Calculated properties

Compound & Space group & Case & Functional & Result & observed \\
\hline
SrRhSi & P4/nmm, no. 129 & spin-restricted & r²SCAN & shear modulus 32 GPa; Young's modulus 76 GPa & - \\
TlFeI3 & Pnma & - & r2SCAN+U & largest altermagnetic splitting 0.08 eV; mean altermagnetic splitting 0.008 eV; lead of the best altermagnetic order over the best other 0.4 meV per magnetic atom & - \\
Cs2MnCl5 & P4/mmm, no. 123 & - & r2SCAN+U & density 3.05 g/cm³; energy above competing phases -6 meV/atom & - \\
SrCuOCl2 & C2/c & - & r²SCAN & formation energy -1.77 eV per atom & - \\
Mg2CrI6 & C2/m, no. 12 & - & r2SCAN+rVV10 & magnetic moment 0.00 μB per atom & - \\
orthorhombic SrFe2As2 & Fmmm, no. 69 & - & PBE & largest atomic moment 1.86 μB; magnetisation 0.00 T; size of the spin polarisation at Fermi level 0.0 %; lead of parallel spins over the best other order -63 meV per magnetic atom & ordered moment 0.8 μB (orthorhombic (low temperature), for Fe, muon spin rotation) \\
TiNbI5 & P-1, no. 2 & - & r2SCAN+D4 & magnetic moment 0.00 μB per atom & - \\
LaI3 & P-62m, no. 189 & - & PBEsol & magnetic moment 0.00 μB per atom & - \\
TaI2Br3 & Pmmn, no. 59 & - & rev-vdW-DF2 & formation energy -0.66 eV per atom & - \\
Pb2ScSbO6 & R3 & - & DD-r2SCANH with spin-orbit coupling & calculated band gap 4.34 eV & - \\
TaWNi3Ir3 & P-6m2, no. 187 & - & r²SCAN & density 17.25 g/cm³; energy above competing phases 47 meV/atom; cohesive energy 6.77 eV/atom; states at Fermi level 0.72 per eV per atom & - \\
La2RhI2 & R-3m & - & PBE & formation energy -1.16 eV per atom & - \\